Computed values

## CoNiV4Se8 (P-1), at 10 GPa
r²SCAN results
lattice parameter along the a axis: 6.426 Å
unit-cell parameter b: 6.583 Å
lattice constant c: 6.633 Å
mass per unit volume: 7.251 g/cm^3
mean nearest-neighbour distance: 2.377 Å
shortest Ni nearest-neighbour distance: 2.375 Å

## CdZn2O3 (P3m1, #156)
revPBE0 results
computed E_g: 1.85 eV

## ordered In0.5Al0.5As (P3m1, #156)
HSE06 results
volume: 25.6 Å^3/atom

## cubic strontium stannate
GLLB-SC results
computed E_g: 3.66 eV
measured: SrSnO3 (Pnma): band gap = 3.88 eV (powder, optical absorption edge)

## TiSnTe4 (Cmc21, #36)
r2SCAN+rVV10 results
heat of formation: -0.46 eV atom⁻¹

## Ca2TaCo4Si3 (P-4m2, #115), with the lattice vectors of Ca2TaIr4Si3
PBEsol results
mean density of states in a window of roughly ±0.2 eV centred on E_F: 0.817 states/eV per atom
Voigt–Reuss–Hill shear modulus: 40.87 GPa
aggregate Young's modulus Y (VRH): 98.89 GPa
C11: 123.1 GPa
C12: 50.93 GPa
C13: 35.68 GPa

## Al5GaP5As (Pmm2), +4.5% shear strain between [001] and [010]
HSE06 results
computed lowest direct band-gap energy E_dir: 2.008 eV
hole effective mass (harmonic mean over directions): 0.329 m₀
strain-induced change in total energy: 8.531 meV atom⁻¹
shear component of the stress tensor: 2.908 GPa

## C4H6N2S2Ge (Pmmn)
SevenNet-0+D3(BJ) (machine-learned potential) results
volume: 12.1 Å^3/atom

## Si8Ge3C3Sn2 (Pm), at 1.5 GPa
PET-MAD-S 1.6 (machine-learned potential) results
volume: 17.6 Å^3/atom

## Ti5CoZn4 (P4/mmm, #123)
PET-OMat-S (machine-learned potential) results
frequency of the lowest Γ-point optical mode (negative values denote imaginary frequencies): 56.96 cm-1

## CaAgBi (P63mc, #186), P = 6 GPa
r²SCAN results
volume: 24.1 Å^3/atom

## Pd3FePt4 (P4/mmm, #123)
HISS results
computed E_g: 0.00 eV

## Cs2LiYI6 (Fm-3m), -1% uniaxial strain along [110]
MACE-MPA-0 (machine-learned potential) results
strain-induced change in total energy: 0.210 meV atom⁻¹
uniaxial stress (tension positive): -0.160 GPa

## KNiRhCl6 (P-31c, #163)
PET-OMat-S (machine-learned potential) results
incompressibility: 22 GPa

## ordered Mo0.5W0.5Cr2 (Pmma, #51)
TM results
mean density of states in a window of roughly ±0.4 eV centred on E_F: 1.264 states/eV per atom

## FeRh4AgGa2 (P4/mmm, #123)
MACE-MPA-0 (machine-learned potential) results
heat of formation: -0.33 eV atom⁻¹